DFT results

1. gray arsenic: SevenNet-l3i5+D3(BJ) (machine-learned potential) (remark: without LO-TO splitting) highest Γ-point phonon frequency 235 cm^-1 [measured: highest zone-centre phonon 257 cm⁻¹ (A7, A1g mode, approximate, Raman spectroscopy)]
2. ZrSi₅C₆ (space group No. 156), lattice parameters set to TiSi₅C₆ values: PBEsol (remark: without LO-TO splitting) highest Γ-point phonon frequency 969 cm^-1
3. Al₂NP (space group No. 156): r2SCAN (remark: without LO-TO splitting) highest Γ-point phonon frequency 664 cm^-1
4. L12 Co₃Ti (space group No. 221): PBE (remark: without LO-TO splitting) highest Γ-point phonon frequency 280 cm^-1
5. Ga₂MgS₂Se₂ (space group No. 5): SevenNet-l3i5 (machine-learned potential) (remark: without LO-TO splitting) highest Γ-point phonon frequency 333 cm^-1
6. rock-salt VC (space group Fm-3m), at 12 GPa: GFN1-xTB (tight binding) (remark: without LO-TO splitting) highest Γ-point phonon frequency 484 cm^-1
7. CdZn2Te3 (space group I-4m2), +4.5% shear strain between [001] and [110]: Stillinger-Weber (force field) (remark: without LO-TO splitting) highest Γ-point phonon frequency 270 cm^-1
8. SnGeSi2N4 (space group I-4): PET-OMat-S (machine-learned potential) (remark: without LO-TO splitting) highest Γ-point phonon frequency 924 cm^-1
9. magnesium scandium sulfide thiospinel: PBEsol (remark: without LO-TO splitting) highest Γ-point phonon frequency 364 cm^-1
10. perovskite potassium zinc fluoride (space group No. 221), uniaxial [001] strain of -1%: PBEsol (remark: without LO-TO splitting) highest Γ-point phonon frequency 449 cm^-1 [measured: unstrained KZnF3 (Pm-3m): highest zone-centre phonon 408.1 cm⁻¹ (single crystal, infrared reflectivity at room temperature)]
11. TaVO₄ (space group No. 166): r2SCAN (remark: without LO-TO splitting) highest Γ-point phonon frequency 698 cm^-1
12. Ir2Co3Al5 (space group P-6m2): PET-OMat-S (machine-learned potential) (remark: without LO-TO splitting) highest Γ-point phonon frequency 309 cm^-1